vdW-DF2 gives Ta3PdZn2 (P4/mmm) a volume of 17.6 Å³ per atom.
PBE0 predicts that CsRbLi2Sn2S4 (Cm) (remark: doubtful: it relaxed to a cell whose proportions differ from the given one's by over 8%) has a volume of 29.5 Å³ per atom.
PET-MAD-S 1.6 (machine-learned potential) gives tetragonal Zr₃GeO₈ (I-42m) (-2% biaxial strain in the (110) plane) a volume of 10.7 Å³ per atom. In the lab, unstrained Zr3GeO8 (I-42m) shows a volume of 10.91 Å³/atom (diffraction).
DFT (PBEsol) predicts that orthorhombic VAg₂ (Cmcm) (remark: not the ground state) has a volume of 15.7 Å³ per atom.
DFT (r2SCAN) predicts that tetragonal Ir₂RhNi (I-4m2) has a volume of 13.2 Å³ per atom.
DFT (r2SCAN) predicts that tetragonal Ca₂MgIn₃Zn₆ (I4mm) has a volume of 20.8 Å³ per atom.
DFT (PBEsol) gives tetragonal HfTiMnPd (P4mm) a volume of 15.1 Å³ per atom.
LAK predicts that tetragonal TaPt (P4/nmm) has a volume of 17.3 Å³ per atom.
HSE12 gives monoclinic Cr₅Cu (P2/m) a volume of 11.2 Å³ per atom.
DFT (r2SCAN) predicts that tetragonal BaAu₂O₄ (I4₁/a) (-1.2% uniaxial strain along [001]) has a volume of 15.3 Å³ per atom. In the lab, unstrained BaAu2O4 (I41/a) shows a volume of 15.14 Å³/atom (diffraction).
DFT (PBEsol) gives Ta2V3W (R-3m) a volume of 15.2 Å³ per atom.
DFT (PBEsol) gives TiRu3C2N2 (I4/mmm) a volume of 9.6 Å³ per atom.
hybrid DFT (HSE06) predicts that tetragonal Rb₂ZnCl₄ (I4/mmm) has a volume of 29.1 Å³ per atom. In the lab, Rb2ZnCl4 (Pnma) shows a volume of 30.66 Å³/atom (diffraction).
DFT (PBEsol) predicts that W2Ge (P-3m1) has a volume of 15.8 Å³ per atom.
DFT (r2SCAN) predicts that tetragonal BaCdCu₂Zn (I-4m2) has a volume of 21.7 Å³ per atom.
DFT (r2SCAN) gives Ru2As3Bi (Pm) a volume of 18.7 Å³ per atom.
MACE-MPA-0+D3(BJ) (machine-learned potential) predicts that tetragonal Cs₂CaMgI₂Br₄ (I4/mmm) has a volume of 36.7 Å³ per atom.
PET-MAD-S 1.6 (machine-learned potential) gives trigonal ScInAlN₃ (P3m1) (-1.5% uniaxial strain along [1-100]) a volume of 10.6 Å³ per atom.
DFT (r2SCAN) predicts that tetragonal MgHgSn₂P₄ (I-4) has a volume of 25.2 Å³ per atom.
DFT (r2SCAN) gives orthorhombic BaCaPt₂O₆ (Amm2) a volume of 12.6 Å³ per atom.
PET-OMAD-S (machine-learned potential) predicts that RbNaMgZnAs2 (Pmm2) has a volume of 25.2 Å³ per atom.
DFT (r2SCAN) predicts that GaAl4N2P3 (I-4m2) has a volume of 15.8 Å³ per atom.
PET-OMat-S (machine-learned potential) gives tetragonal YAg₃P (P4mm) a volume of 20.2 Å³ per atom.
PET-OMat-S (machine-learned potential) predicts that orthorhombic Cd₂HgS₂Te (Imm2) (+1.5% biaxial strain in the (010) plane) has a volume of 30.0 Å³ per atom.